Simulation summary

When Ga8Al2AsP3Sb6 (space group P1) is calculated with PBE (remark: doubtful: the gap is so narrow that the bands may be inverted), the conduction-band effective mass is 0.03 m_0.
We ran PET-OMat-S (machine-learned potential) on Mg substituting for Ni (next to 3 As and 3 Se) in Ni4As3Se5 (space group R3) (1 in 8) and found that its substitution energy E_sub is -0.02 eV.
When Pd4Te5Se3 (space group P3m1) is calculated with PBE, the density of states within about 0.4 eV of the Fermi energy is 0.435 states/eV per atom.
We ran LDA on the (100) tetragonal hafnia surface (5.3 Å thin film) and found that its calculated band gap is 2.41 eV. Experiment gives bulk HfO2 (monoclinic, P21/c) a band gap of 6.0 eV (approximate).
We ran PBE on SiGe5N8 (space group I-4) and found that its calculated band gap is 2.32 eV.
We ran PET-MAD-S 1.6 (machine-learned potential) on Al12SbP3As8 (space group Cm) and found that its bulk modulus K is 68 GPa.
We ran PBEsol on the (11-20) surface of RuPdSi4 (space group R-3m) (4.0 Å film) and found that its density of states within about 0.2 eV of the Fermi energy is 0.310 states/eV per atom.
When CaMgCo4O8 (space group Amm2) is calculated with r2SCAN+rVV10 (remark: doubtful: the cell and its end members may not have kept one structure), the ΔH_mix relative to CaCo2O4 (Cmcm) and MgCo2O4 (Cmcm) is 6.286 meV/atom.
We ran PBE on the (110) surface of Hf2TaNbC4 (space group P4/mmm) (9.1 Å film) and found that its surface energy σ is 1.47 J/m².
We ran HSE06@PBE on the (001) rock-salt zinc oxide surface (13.0 Å thin film) and found that its EA is 4.26 eV. Experimentally, ZnO (P63mc) has an electron affinity of 4.2 eV.
We ran PBE on the (110) D03 triiron silicide surface (5.9 Å thin film) and found that its density of states within about 0.2 eV of the Fermi energy is 0.975 states/eV per atom, its spin polarisation near the Fermi level is -38.53 % and its highest spin magnetic moment among all atomic sites is 2.585 μB.
We ran PET-OMAD-S (machine-learned potential) on zinc-blende aluminum antimonide and found that its volume is 29.2 Å^3/atom. In experiments on it, the volume is 28.86 Å³/atom (diffraction).
When CoFe (space group P21/m) is calculated with PBEsol, the density of states within about 0.2 eV of the Fermi energy is 0.884 states/eV per atom, the mean carrier speed at the Fermi energy is 3.227 10⁵ m/s, the spin polarisation near the Fermi level is -65.67 % and the highest spin magnetic moment among all atomic sites is 2.655 μB. As measured, CoFe (CuZn type, Pm-3m) has an ordered moment of 3 μB (for Fe, ordered state).
We ran PBEsol on K2Hg7 (space group P-3m1) (remark: doubtful) and found that its lattice constant a is 6.688 angstrom and its lattice parameter c is 6.397 angstrom. When it is measured, a = 6.718, c = 6.413 Å (Rietveld refinement of powder diffraction data).
We ran PBEsol on the (11-20) Cs4CdAsP surface (space group R3m) (15.5 Å thin film) and found that its ionization potential (IP) is 2.45 eV.
We ran PBEsol on a neutral Al vacancy in zinc-blende AlP (space group F-43m) (54-atom cell, P-rich) (remark: doubtful) and found that its E_form is 3.83 eV.
We ran PBEsol+D3 on the (100) Al3PSb2 surface (space group Imm2) (10.5 Å thin film) and found that its calculated minimum direct band gap is 0.824 eV.
We ran PBE on the (100) HfTiN surface (space group Cmmm) (7.0 Å thin film) and found that its workfunction is 2.95 eV.
When a bromine atom occupying a sulfur lattice site (Br(S)) in LiGaS2 (lithium thiogallate) (space group P-3m1) (on 1 of 18 sublattice sites) is calculated with PBEsol, the substitution energy E_sub is 0.22 eV.
We ran rVV10 on the (11-20) surface of MgZrN2 (space group R-3m) (4.8 Å film) and found that its workfunction is 3.77 eV.
When the (001) CaC2-type barium peroxide surface (13.7 Å thin film) is calculated with PBE (remark: doubtful: it includes the strain energy of another functional's geometry), the surface energy σ is 0.19 J/m².
When the (11-20) SrZn2AsSb surface (space group P3m1) (8.7 Å thin film) is calculated with PBEsol, the ionization potential (IP) is 3.85 eV.
When MnCoNi2 (space group Pmmm) is calculated with SevenNet-0 (machine-learned potential) (remark: not the ground state), the formation energy from the elements is 0.02 eV atom⁻¹.
We ran PBE on the (11-20) MgZn3S2Te2 surface (space group P3m1) (8.3 Å thin film) and found that its mean distance to the closest neighbouring atom is 2.440 angstrom, its distance between the top and bottom atomic planes of the slab is 7.114 angstrom and its separation of the closest pair of atoms is 2.261 angstrom.